Computed values

[RPBE] euclase (BeAlSiO4(OH)) (remark: of the electrons alone, at long wavelengths): refractive index = 1.69, birefringence = 0.0179 [experiment: refractive index 1.655 (euclase, single crystal, at 589 nm, single value), size of the birefringence 0.019 (euclase, single crystal, at 589 nm)]
[HSE06+D3] perovskite europium titanate (space group Pm-3m) (remark: in its own antiferromagnetic order): net moment = 0.00 μB per atom [experiment: EuTiO3 (perovskite, slightly tetragonal at low temperature, I4/mcm): saturation moment per atom 1.346 μB (powder, SQUID magnetometry)]
[HSE06, corrected for spin-orbit coupling] niobium iron antimonide half-Heusler: energy of formation = -0.03 eV per atom
[MS2] YbAl2 (space group Fd-3m): volume = 19.7 Å³ per atom
[HSEsol] demicheleite-(Cl) (bismuth sulfochloride): lattice constant a = 7.660 Å, lattice constant b = 3.948 Å, lattice constant c = 10.253 Å [experiment: a = 7.751, b = 3.995, c = 9.992 Å (diffraction, on the paper's own axes)]
[revPBE] Ca3Fe2Si3O12 garnet: bulk modulus = 125 GPa [experiment: bulk modulus 157 GPa (andradite, garnet, single crystal, 298 K, adiabatic, 96 mol% andradite)]
[PBE] LaCoGe3 (space group I4mm): lattice constant a = 4.366 Å, lattice constant c = 9.934 Å [experiment: a = 4.351, c = 9.872 Å (tetragonal BaNiSn3 type, 300 K, powder X-ray diffraction)]
[HSE06+D3] α-chromia (remark: the highest polar mode's): TO phonon at Γ = 636 cm⁻¹
[HSE06+D3] ZrSnS3 (space group Pnma) (remark: the highest polar mode's): TO phonon at Γ = 356 cm⁻¹
[rVV10] nickel tantalate (space group P4_2/mnm): longitudinal speed of sound = 6.08 km/s, transverse speed of sound = 3.21 km/s, Debye temperature = 460 K
[PBE0] CsCl-type cesium bromide: static permittivity = 8.5 [experiment: static permittivity 6.67]
[LAK] PbCu2O2 (space group C2/c): lattice constant a = 8.380 Å, lattice constant b = 8.680 Å, lattice constant c = 6.063 Å, cell angle β = 131.58 degrees [experiment: a = 8.223, b = 8.289, c = 6.015 Å (diffraction, on the paper's own axes)]
[AM05] NaCl-type dysprosium arsenide: energy of formation = -1.54 eV per atom [experiment: formation enthalpy -78.1 kcal/mol (NaCl structure)]
[PBEsol] FeB-type LaSi (space group Pnma): volume = 24.8 Å³ per atom [experiment: volume 25.16 Å³/atom (diffraction)]
[rVV10] KYbW2O8 (space group C2/c): computed band gap = 0.09 eV
[mBJ] orthorhombic lead bromide, on the r2SCAN+rVV10 structure: computed least direct gap = 4.28 eV [experiment: optical gap 3.93 eV (8 K, two-photon excitation spectroscopy)]
[vdW-DF3-opt2] europium hexaboride (space group Pm-3m): energy of formation = -0.49 eV per atom
[RPBE] CsSbSe2 (space group P2_1/c): computed band gap = 1.25 eV
[PBE] 9R-barium ruthenate (space group R-3m): spin moment of Ru = 0.63 μB
[optB86b-vdW] siderite (FeCO3) (space group R-3c): lattice constant a = 4.688 Å, lattice constant c = 15.124 Å [experiment: a = 4.689, c = 15.373 Å (siderite, calcite type)]
[SCAN] rocksalt potassium fluoride: elastic constant C33 = 82.2 GPa, elastic constant C44 = 11.8 GPa, elastic constant C66 = 11.8 GPa [experiment: C44 12.73 GPa (single crystal, 200 K)]
[PBE] HoAu2 (space group I4/mmm): lattice constant a = 3.731 Å, lattice constant c = 9.031 Å [experiment: a = 3.676, c = 8.934 Å (CaC2 type)]
[HLE17] Sn2P2Se6 (space group P21/c), on the r2SCAN+rVV10 structure: computed band gap = 1.72 eV [experiment: band gap 1.73 eV (single crystal)]
[revPBE+D3] NiO (space group Fm-3m) (remark: D3 may have made this false; without LO-TO splitting): top optical phonon = 347 cm⁻¹ [experiment: highest zone-centre phonon 399 cm⁻¹ (at room temperature, by infrared reflectivity, on a single crystal)]
[HSE06] Pb3BiV3O12 (space group Cc), on the r2SCAN structure: computed band gap = 3.71 eV
[vdW-DF-cx] cerussite (lead carbonate): lattice constant a = 6.049 Å, lattice constant b = 5.193 Å, lattice constant c = 8.502 Å [experiment: a = 5.19 Å (oP20, on the paper's own axes)]
[r2SCAN+U] CuSO4 (space group Pnma) (remark: in its own antiferromagnetic order): net moment = 0.00 μB per atom
[HSE06, corrected for spin-orbit coupling] tantalum(V) nitride (space group Cmcm): energy of formation = -1.14 eV per atom [experiment: formation enthalpy -849.8 kJ/mol, or -1.101 eV/atom (powder, high-temperature oxide melt drop solution calorimetry)]
[BLYP] LiCa3OsO6 (space group R-3c): lattice constant a = 9.460 Å, lattice constant c = 10.913 Å [experiment: a = 9.274, c = 10.78 Å (290 K, diffraction)]
[PET-OMAD, Reuss's bound at 300 K, on a structure that the potential relaxed and DFT didn't] CdSiP2 (space group I-42d): bulk modulus = 79 GPa [experiment: bulk modulus 97 GPa (chalcopyrite)]
[vdW-DF3-opt2] antifluorite potassium oxide (space group Fm-3m): energy of formation = -1.21 eV per atom [experiment: formation enthalpy -363.2 kJ/mol (cubic, 298.15 K)]
[r2SCAN0, Reuss's bound, as under hydrostatic pressure] rhombohedral antimony (space group R-3m): bulk modulus = 26 GPa [experiment: bulk modulus 38.3 GPa (298 K)]